Simulation summary

HfNbC2 [R-3m] was studied in r2SCAN, where its volume equals 12 Å³ per atom.
In experiments on Tl (Im-3m), the volume is 29.25 Å³/atom (diffraction). Tl [Im-3m] was studied in LDA, where its volume equals 27 Å³ per atom.
Within WC, trigonal intermetallic AuCuAl₂ [P3m1, No. 156] is found to have a mean Fermi velocity of 8.599 10⁵ m/s.
zinc-blende boron phosphide (strained +2.25% in shear between [110] and [001]) was studied in optB88-vdW, where its hole mass (harmonic mean over directions) equals 0.307 m_e, its energy relative to the unstrained cell equals 3.356 meV/atom and its shear stress equals 3.973 GPa.
Within LDA, tetragonal intermetallic TiIrAl₂ [I4̄m2, No. 119] is found to have a theoretical band gap of 0.0 eV.
tetragonal TiRuNiSi₂ (titanium ruthenium nickel silicide) [I4̄m2, No. 119] was studied in PBEsol, where its density equals 6.395 g/cm³, its mean distance to the nearest neighbour equals 2.398 Å, its lattice constant a equals 3.727 Å, its lattice constant c equals 9.863 Å and its mean distance from the Ti site to its 16 nearest neighbours equals 2.980 Å.
tetragonal NbMoGe₄ (niobium molybdenum germanide) [P4/mmm, No. 123] was studied in PBEsol, where its lowest optical phonon at the zone centre (negative if imaginary) equals 127.1 cm⁻¹, its resistivity from phonons at 300 K (in the basal plane) equals 16.98 μΩ cm, its resistivity from phonons at 300 K (along c) equals 53.26 μΩ cm, its electron-phonon coupling constant λ equals 0.212 and its electrons' mean free path at 300 K equals 10.30 nm.
tetragonal Ge₃C [P4̄m2, No. 115] was studied in PET-OMAD-S (machine-learned potential), where its formation energy equals 0.5 eV per atom.